First-principles data

alpha-Si3N4 (P31c), Al on Si's site, site 6c at 0.09 0.83 0.29, in the growth that favours it most by r2SCAN with HSE06 band edges (remark: further charges may be stable) → formation energy with Fermi level at valence band top (charge 0) 1.97 eV, formation energy with Fermi level at valence band top (charge -1) 3.08 eV
Ba$_2$NdBiO$_6$(11$\bar{1}$) surface (C2/m, no. 12), Ba$_2$O termination above O, from the bulk band edges by r2SCAN (remark: 4f levels left out) → ionization energy 4.33 eV
MgAs$_4$ (P4$_1$2$_1$2, no. 92), self-localized hole by r2SCAN (remark: no self-trapped carrier was found) → trapping energy 0.00 eV
Ba$_2$CaSeO$_6$(110) surface (Fm$\bar{3}$m, no. 225), 2 O termination above Ba$_2$CaSeO$_2$ by r2SCAN → outer atoms move out from slab middle (O) -0.20 Å
Ca$_2$P$_2$S$_6$ (P2$_1$/c, no. 14), $\mathrm{H_{i}}$ by r2SCAN with HSE06 band edges (remark: further charges may be stable) → transition level above valence band (+1/-1) 2.34 eV, transition level below conduction band (+1/-1) 1.89 eV
SrNi$_4$Sn$_2$ (I4/mcm, no. 140), neutral $\mathrm{Vac_{Sr}}$, Sr-rich regime by r2SCAN → formation energy 2.73 eV
C$_{22}$H$_{18}$CuN$_{10}$O$_{14}$S$_4$(1$\bar{1}$0) surface (P$\bar{1}$, no. 2), O termination above a half-occupied layer of O$_2$N$_2$H$_2$, H, C$_2$O and N by r2SCAN+rVV10 → tensile surface stress averaged over directions 0.1 N/m
CeNi$_2$Al$_3$(10$\bar{1}$0) surface (P6/mmm, no. 191), CeAl termination above Ni by r2SCAN → work function 3.44 eV
PtAuIn2 (P-3m1), (10-10) surface, ending in In over PtAu by r2SCAN → work function 4.03 eV
HfGeO$_4$ (I4$_1$/a, no. 88), $\mathrm{Al_{Ge}}$ by r2SCAN with HSE06 band edges → unpaired electrons (charge +3) 0.00, unpaired electrons (charge 0) 1, unpaired electrons (charge -1) 0.00
Zn2Te3O8 (C2/c), Te on Zn's site, in the growth that favours it most by r2SCAN with HSE06 band edges (remark: further charges may be stable) → formation energy with Fermi level in mid gap 1.69 eV
dhcp La(10$\bar{1}$2) surface, La termination above 2 La by r2SCAN → work function 2.89 eV; vs measured: La (P63/mmc): work function 3.5 eV (photoelectric measurement)
La$_4$C$_2$Br$_5$(001) surface (Immm, no. 71), LaBr$_2$ termination above C by r2SCAN+rVV10 → surface energy 0.28 J/m2
C$_9$H$_7$BrCuN$_3$O$_2$(110) surface (P$\bar{1}$, no. 2), CuH termination above H by r2SCAN+rVV10 → surface energy 0.17 J/m2
Ba$_6$ZrO$_8$(110) surface (Fm$\bar{3}$m, no. 225), a half-occupied layer of Ba termination above 2 O, from the bulk band edges by HSE06 → ionization energy 3.56 eV
BiTa7O19 (P-6c2) by r2SCAN → energy above hull 0.0 meV/atom, cohesive energy 7.10 eV/atom, density 8.78 g/cm³, formation energy with spin-orbit coupling -2.928 eV/atom
9R-BaSiO$_3$, $\mathrm{H_{i}}$, at the chemical potential limit most favorable to the defect by r2SCAN with HSE06 band edges → formation energy with Fermi level in mid gap 1.52 eV
MgBeSn$_2$As$_4$ (I$\bar{4}$, no. 82), $\mathrm{Sn_{Mg}}$ by r2SCAN+rVV10 with HSE06 band edges (remark: further charges may be stable) → transition level above valence band (+2/+1) 1.12 eV, transition level below conduction band (+2/+1) 0.14 eV
YBS$_3$O$_{12}$ (C2/c, no. 15), $\mathrm{Mg_{Y}}$ by HSE06 (remark: further charges may be stable) → transition level above valence band (0/-1) 0.97 eV, transition level below conduction band (0/-1) 6.60 eV
pseudowollastonite (CaSiO3) (C2/c), Ca vacancy, site 4a at 0 0 0 by r2SCAN with HSE06 band edges (remark: further charges may be stable) → zero phonon line (electron capture at charge -1) 4.30 eV, relaxation energy (electron capture at charge -1) 1.69 eV, mean phonon energy (electron capture at charge -1) 73 meV, lower bound on the Huang Rhys factor (electron capture at charge -1) 23.2, classical barrier to nonradiative capture (electron capture at charge -1) 1.00 eV, emission peak if radiative (electron capture at charge -1) 2.61 eV
Ag$_2$InAlSe$_4$ (I$\bar{4}$, no. 82), $\mathrm{Cr_{In}}$ by r2SCAN+rVV10 with HSE06 band edges → transition level above valence band (+1/0) 0.49 eV, transition level below conduction band (+1/0) 1.11 eV, transition level above valence band (0/-1) 1.29 eV, transition level below conduction band (0/-1) 0.32 eV
GdAu(010) surface (Cmcm, no. 63), Gd termination above Au by r2SCAN → tensile surface stress averaged over directions 0.7 N/m
TiTaMoGa (P4mm, no. 99) by r2SCAN → calculated band gap with spin-orbit coupling 0.00 eV
Zr$_2$Co$_2$In(110) surface (P4/mbm, no. 127), 2 In termination above Zr by r2SCAN → work function 4.49 eV